| formula | symmetry | system | functional | remark | result | experimental value |
|---|---|---|---|---|---|---|
| ordered In₀.₅Ga₀.₅Sb | #156 | -3% biaxial strain in the (0001) plane, other dimensions held | LDA | - | computed band gap 0.00 eV | unstrained In0.5Ga0.5Sb (alloy, F-43m): band gap 0.34 eV |
| ordered Ge₀.₁₂₅Si₀.₈₇₅ | #215 | -1% uniaxial strain along [111] | PBE | - | energy relative to the unstrained cell 1.150 meV/atom; uniaxial stress, positive in tension -1.733 GPa | - |
| SnSi₁₃ | #146 | - | r2SCAN | - | transverse speed of sound in a polycrystal 4.838 km/s; elastic Debye temperature 577.3 K | - |
| TiNb₂N₃ | #12 | - | PET-OMat-S (machine-learned potential) | - | lowest optical phonon at the zone centre (negative if imaginary) -167.5 cm⁻¹ | - |
| ordered Si₀.₅Ge₀.₂₅Sn₀.₂₅ | #156 | +0.8% biaxial strain in the (11-20) plane | PBEsol | - | volume 24.0 Å³ per atom | - |
| AuCu3-type YPt₃ | - | - | vdW-DF-cx | - | elastic constant C44 107.5 GPa; Poisson's ratio (Hill average) 0.312; longitudinal speed of sound in a polycrystal 4.342 km/s; transverse speed of sound in a polycrystal 2.269 km/s; elastic Debye temperature 294.2 K | - |
| Ba4Ti3O10 | Cmce | +1.2% uniaxial strain along [010] | MACE-MPA-0 (machine-learned potential) | - | volume 14.5 Å³ per atom | - |
| ordered LiTa₀.₅Nb₀.₅O₃ | #148 | -1% uniaxial strain along [11-20] | HSE06@PBE | - | computed smallest direct gap 4.943 eV | - |
| LaYbTi₂O₆ | #123 | - | PBE | - | density of states within about 0.2 eV of the Fermi level 0.261 states/eV per atom | - |
| ordered In₀.₄Ga₀.₆As | #160 | +1% biaxial strain in the (0001) plane | PBE | - | volume 26.5 Å³ per atom | - |
| ordered Sc₀.₅In₀.₅N | #156 | - | revTPSS | - | mean electron effective mass 0.17 electron masses | - |
| ScNbO4 | P-4m2 | at 3 GPa | MACE-MPA-0+D3(BJ) (machine-learned potential) | - | volume 10.5 Å³ per atom | - |
| beta-triniobium octabromide | - | - | SevenNet-l3i5+D3(BJ) (machine-learned potential) | - | volume 25.6 Å³ per atom | volume 25.64 Å³/atom (diffraction) |
| RuPb₂ | #58 | on the lattice of RuSb2 | PBEsol | - | computed band gap 0.00 eV | - |
| Ca₃Hf₃Ge₂C₂ | #115 | - | PET-MAD-S 1.6 (machine-learned potential) | - | bulk modulus 94 GPa | - |
| ScBiSe₂Te | - | 2D sheet | HSE06 | doubtful | electron affinity 4.49 eV | - |